DFT results

BaCa2O3 in P-3m1 / DFT (r2SCAN) / electronic permittivity 3.77 / lowest optical vibration at Γ 81 cm⁻¹ / highest vibration at Γ, with the longitudinal shift 515 cm⁻¹
ZnBa₂O₃ in C2/c, no. 15 / DFT (r2SCAN) / electronic permittivity 4.02 / lowest optical vibration at Γ 54 cm⁻¹ / highest vibration at Γ, with the longitudinal shift 613 cm⁻¹
BaCa(O2)2 in P-1 / DFT (r2SCAN) / electronic permittivity 3.33 / lowest optical vibration at Γ 96 cm⁻¹ / highest vibration at Γ, with the longitudinal shift 916 cm⁻¹ / mean frequency of the polar vibrations 150 cm⁻¹
MoZnTeO₆ in P2₁2₁2, no. 18 / DFT (r2SCAN) / electronic permittivity 4.51
wolframite-type scandium niobate / hybrid DFT (HSE06) / electronic permittivity 4.57 / lowest optical vibration at Γ 141 cm⁻¹ / highest vibration at Γ, with the longitudinal shift 868 cm⁻¹
Sc₂Si₃O₉ in P6₃/mcm, no. 193 / DFT (r2SCAN) / electronic permittivity 3.15 / lowest optical vibration at Γ 60 cm⁻¹ / highest vibration at Γ, with the longitudinal shift 1185 cm⁻¹
TaAgN₂ in I4̄2d, no. 122 / DFT (r2SCAN) / electronic permittivity 7.58 / lowest optical vibration at Γ 56 cm⁻¹ / highest vibration at Γ, with the longitudinal shift 950 cm⁻¹
BaV₂O₆ (barium metavanadate) in C222, no. 21 / hybrid DFT (HSE06) / electronic permittivity 3.36 / lowest optical vibration at Γ -13 cm⁻¹ / highest vibration at Γ, with the longitudinal shift 1052 cm⁻¹
fergusonite LaNbO4 in C2/c / DFT (r2SCAN) / electronic permittivity 4.42 / lowest optical vibration at Γ 95 cm⁻¹ / highest vibration at Γ, with the longitudinal shift 825 cm⁻¹
Bi2Te2O5(TeO3)2 in P21/c / DFT (r2SCAN) / electronic permittivity 5.01 / lowest optical vibration at Γ 21 cm⁻¹ / highest vibration at Γ, with the longitudinal shift 771 cm⁻¹
perovskite MoCaO₃ / HSE06, on the structure from r²SCAN+U / electronic permittivity 7.13
ZrSrTeO₆ in P312, no. 149 / DFT (r2SCAN) / electronic permittivity 3.41 / lowest optical vibration at Γ 91 cm⁻¹ / highest vibration at Γ, with the longitudinal shift 719 cm⁻¹
TiMnNdCaO₆ in Pc, no. 7 / HSE06, on the structure from r²SCAN+U / electronic permittivity 5.00
BaLa7Mg5Nb3O24 in P1 / hybrid DFT (HSE06) / electronic permittivity 4.27 / lowest optical vibration at Γ 56 cm⁻¹ / highest vibration at Γ, with the longitudinal shift 790 cm⁻¹
Ruddlesden-Popper Sr2TiO4 in I4/mmm / DFT (r2SCAN) / electronic permittivity 4.55 / lowest optical vibration at Γ 117 cm⁻¹ / highest vibration at Γ, with the longitudinal shift 727 cm⁻¹; vs expt.: electronic permittivity 4.5 (powder, infrared reflectivity fit)
HfMo2O8 in C2/m / DFT (r2SCAN) / electronic permittivity 4.11
PdLaKO₃ in C2/m, no. 12 / DFT (r2SCAN) / electronic permittivity 5.15 / lowest optical vibration at Γ 87 cm⁻¹ / highest vibration at Γ, with the longitudinal shift 689 cm⁻¹
MoLu₂O₆ in C2/c, no. 15 / hybrid DFT (HSE06) / electronic permittivity 4.15 / lowest optical vibration at Γ 68 cm⁻¹ / highest vibration at Γ, with the longitudinal shift 912 cm⁻¹
AlGa₂InO₆ in P2₁/m, no. 11 / DFT (r2SCAN) / electronic permittivity 3.63 / lowest optical vibration at Γ 75 cm⁻¹ / highest vibration at Γ, with the longitudinal shift 799 cm⁻¹
Ac₂O₃ (actinium oxide) in P3̄m1, no. 164 / DFT (r2SCAN) / electronic permittivity 4.19 / lowest optical vibration at Γ 80 cm⁻¹ / highest vibration at Γ, with the longitudinal shift 520 cm⁻¹
Hf3TiO8 in P-1 / DFT (r2SCAN) / electronic permittivity 5.04 / lowest optical vibration at Γ 76 cm⁻¹ / highest vibration at Γ, with the longitudinal shift 817 cm⁻¹
La₂O₄ in C2/m, no. 12 / DFT (r2SCAN) / electronic permittivity 4.09 / lowest optical vibration at Γ 101 cm⁻¹ / highest vibration at Γ, with the longitudinal shift 870 cm⁻¹
Ti₃GeO₈ in C222, no. 21 / DFT (r2SCAN) / electronic permittivity 5.42 / lowest optical vibration at Γ 126 cm⁻¹ / highest vibration at Γ, with the longitudinal shift 849 cm⁻¹
zircon-type hafnium silicate / DFT (r2SCAN) / electronic permittivity 3.71 / lowest optical vibration at Γ 144 cm⁻¹ / highest vibration at Γ, with the longitudinal shift 1110 cm⁻¹; vs expt.: HfSiO4 (phase not stated): electronic permittivity 3.8
SnGa₂O₄ in Ama2, no. 40 / DFT (r2SCAN) / electronic permittivity 3.93 / lowest optical vibration at Γ 47 cm⁻¹ / highest vibration at Γ, with the longitudinal shift 825 cm⁻¹
pyrochlore samarium dititanate / DFT (PBEsol) / electronic permittivity 6.09 / lowest optical vibration at Γ -40 cm⁻¹ / highest vibration at Γ, with the longitudinal shift 746 cm⁻¹
CaAl₂O₄ (monocalcium aluminate) in P2₁/m, no. 11 / DFT (r2SCAN) / electronic permittivity 3.08 / lowest optical vibration at Γ 157 cm⁻¹ / highest vibration at Γ, with the longitudinal shift 843 cm⁻¹
SnBa₃P₃ in P2₁/c, no. 14 / DFT (r2SCAN) / electronic permittivity 9.24
CaSiF₆ (calcium hexafluorosilicate) in Fm3̄m, no. 225 / DFT (r2SCAN) / electronic permittivity 1.78 / lowest optical vibration at Γ -34 cm⁻¹ / highest vibration at Γ, with the longitudinal shift 836 cm⁻¹
wolframite-type magnesium tungstate in P2/c, no. 13 / r²SCAN+U / electronic permittivity 4.06 / lowest optical vibration at Γ 101 cm⁻¹ / highest vibration at Γ, with the longitudinal shift 924 cm⁻¹
pyrochlore Cr₂Y₂O₇ / HSE06, on the structure from r²SCAN+U / electronic permittivity 5.92
Sr₄LiB₃N₆ in Im3̄m, no. 229 / HSEsol / electronic permittivity 3.81 / lowest optical vibration at Γ 43 cm⁻¹ / highest vibration at Γ, with the longitudinal shift 1765 cm⁻¹